DFT results

We ran r²SCAN on Ca2Hg3Zn2F10 [P-1] and found that its calculated Kane energy at the minimum direct band gap is 3.49 eV.

We ran r²SCAN on NaNiSe [P4/nmm] and found that its atomic volume is 17.8 Å³/atom.

We ran r²SCAN+rVV10 on Ge3TeI2Br2 [Cm] and found that its D_calc is 5.05 g/cc and its cohesive energy (E_coh) is 2.88 eV/atom.

When Li2SO4·H2O [P2_1] is calculated with HSE, the calculated energy band gap is 7.82 eV.

When Ba2CaLaSb3 [P2_13] (temperature: 300) is calculated with Boltzmann equation in PET-MAD, on a structure that the potential relaxed and DFT didn't, the isotropic average of the lattice thermal conductivity κl at 300 K from MLP-based BTE calculations is 0.57 W/(m·K), the phonon thermal conductivity in the direction of highest conductivity at 300 K from Boltzmann transport calculations with an ML potential is 0.57 W/(m·K), the κL along the lowest-κ direction at 300 K (MLIP, BTE) is 0.57 W/(m·K), the lattice thermal conductivity anisotropy ratio κ_max/κ_min at 300 K (BTE, machine-learned potential) is 1.00, the κL,avg (300 K, isotopically pure, BTE, MLIP) is 0.58 W/(m·K) and the mean frequency-normalised phonon linewidth at 300 K from MLIP-based Boltzmann transport is 2.7 %.

When MgBeSe2 [I-42d] is calculated with r²SCAN, the D_calc is 3.72 g/cc, the formation energy ΔEcp relative to the most competing phases is 44 meV per atom and the cohesive energy (E_coh) is 3.80 eV/atom.

When LaPd2SiP [I4mm] is calculated with optB86b-vdW, the formation enthalpy is -1.02 eV/atom.

We ran r²SCAN on SrSiN2 [R-3m] and found that its magnetization M is 0.00 μB/atom.

We ran r²SCAN on LiNi2Si [Fm-3m] and found that its signed spin polarisation of the current (majority +, minority −) is 0.0 %, its lowest intraband plasma frequency over all polarization directions is 6.96 eV, its maximum plasma frequency over all directions is 6.96 eV, its resistivity–MFP product is 6.3 10⁻¹⁶ Ω m², its best-axis resistivity scaling figure of merit ρ0 × λ is 6.3 10⁻¹⁶ Ω m² and its worst-axis ρλ product is 6.3 10⁻¹⁶ Ω m².

We ran r²SCAN+rVV10 on Pb2SnIF5 [Cm] (remark: without LO-TO splitting) and found that its highest phonon wavenumber at q = 0 (without LO–TO splitting) is 374 1/cm.

We ran HSE on SrCaPb [Pnma] and found that its calculated energy band gap is 0.00 eV.

When Na3Pt2B [P4/mbm] is calculated with r²SCAN, the atomic volume is 26.5 Å³/atom.

We ran Boltzmann equation in PET-MAD, on a structure that the potential relaxed and DFT didn't on orthorhombic zinc tin nitride [Pna2_1] (temperature: 300) and found that its isotropic average of the lattice thermal conductivity κl at 300 K from MLP-based BTE calculations is 45.96 W/(m·K), its phonon thermal conductivity in the direction of highest conductivity at 300 K from Boltzmann transport calculations with an ML potential is 48.24 W/(m·K), its κL along the lowest-κ direction at 300 K (MLIP, BTE) is 43.14 W/(m·K), its lattice thermal conductivity anisotropy ratio κ_max/κ_min at 300 K (BTE, machine-learned potential) is 1.12, its κL,avg (300 K, isotopically pure, BTE, MLIP) is 52.92 W/(m·K) and its mean frequency-normalised phonon linewidth at 300 K from MLIP-based Boltzmann transport is 0.5 %.

We ran HSE on magnesium orthotellurate [R-3] and found that its electronic dielectric constant is 3.02, its lowest zone-centre optical mode frequency is 153 1/cm and its frequency of the highest optical mode at the Γ point (LO–TO splitting included) is 819 1/cm.

Measurements on GaSbO4 (rutile, P42/mnm) find a density of 6.54 g/cm³. When gallium antimonate [I4_1md] is calculated with HSE, the calculated smallest direct gap is 2.94 eV, the D_calc is 6.60 g/cc and the formation energy ΔEcp relative to the most competing phases is -102 meV per atom.

When NaSrBrCl2 [P6_3mc] is calculated with r²SCAN, the D_calc is 2.82 g/cc and the cohesive energy (E_coh) is 3.73 eV/atom.

When MgBeS4 [P2_1] is calculated with r²SCAN, the formation enthalpy is -0.79 eV/atom.

When B2 zirconium cobalt is calculated with r²SCAN, the maximum on-site magnetic moment is 1.50 μB and the magnitude of the spin polarisation of the Fermi-level density of states is 56 %.

When NaCaAs [P4/nmm] is calculated with r²SCAN+rVV10, the highest Γ-point phonon frequency without LO–TO splitting is 244 1/cm.

When MgNiSn [F-43m] is calculated with r²SCAN, the average C_abs/V of a small sphere in water (λ = 700–1350 nm) is 5.1 μm² per μm³ and the average C_abs/V of a small sphere in water (λ = 400–700 nm) is 27.3 μm² per μm³.

We ran r²SCAN on AgPbSeI [P3m1] and found that its D_calc is 6.44 g/cc and its cohesive energy (E_coh) is 2.83 eV/atom.

We ran r²SCAN+rVV10 on Rb2CdF4 [I4/mmm] and found that its formation enthalpy is -2.80 eV/atom.

When Zr (P6/mmm) is measured, the bulk modulus is 104 GPa (ultrasonic interferometry at 6.9-10.9 GPa). When omega-zirconium [P6/mmm] is calculated with PBEsol, Reuss's bound at 300 K, the BR (300 K, PBEsol) is 100 GPa.

We ran vdW-DF3-opt2 on potassium cadmium trifluoride [R-3c] and found that its formation enthalpy is -2.56 eV/atom.

When antiperovskite Y3SnC is calculated with r²SCAN, the electrical resistivity due to phonon scattering at 300 K in the direction of highest conductivity, calculated with r²SCAN is 33.56 μΩ·cm, the resistivity ratio of the least conductive to the most conductive direction at the r2SCAN level is 1, the r2SCAN electron-phonon resistivity at 77 K in the Ziman approximation is 5.08 μΩ·cm, the phonon-limited (1/ρ)(dρ/dT) at T = 300 K from r2SCAN is 0.38 % per K, the Drude relaxation time at 300 K (r2SCAN) is 14.8 fs and the intraband plasma energy at the r2SCAN level is 3.14 eV.

When AgMgScBr6 [P312] is calculated with optB86b-vdW, the magnetization M is 0.00 μB/atom.

We ran r²SCAN+D4 on ZnWO2Cl4 [Cm] and found that its D_calc is 3.94 g/cc and its formation energy ΔEcp relative to the most competing phases is 5 meV per atom.

When BaGa2O4 [Ama2] is calculated with HSE, the calculated energy band gap is 4.81 eV.

We ran r²SCAN on TaCoSi [Pnma] and found that its atomic volume is 13.0 Å³/atom.

When Nb2Au [P4/nmm] is calculated with GGA-PBEsol, the calculated energy band gap is 0.00 eV.

When PaBeC [Cmcm] is calculated with GGA-PBEsol, the phonon-limited resistivity along the most conductive direction at 300 K is 22.35 μΩ·cm, the resistivity anisotropy ρ_max/ρ_min is 6.26, the phonon-limited electrical resistivity at 77 K from the Ziman formula is 4.84 μΩ·cm, the phonon-limited (1/ρ)(dρ/dT) at T = 300 K is 0.39 % per K, the electron mean free time in the Drude model at 300 K is 9.6 fs and the Drude plasma frequency ωp from PBEsol is 3.85 eV.

When Hf2In3CCl2 [P-3m1] is calculated with r²SCAN+rVV10, the magnetization M is 0.00 μB/atom.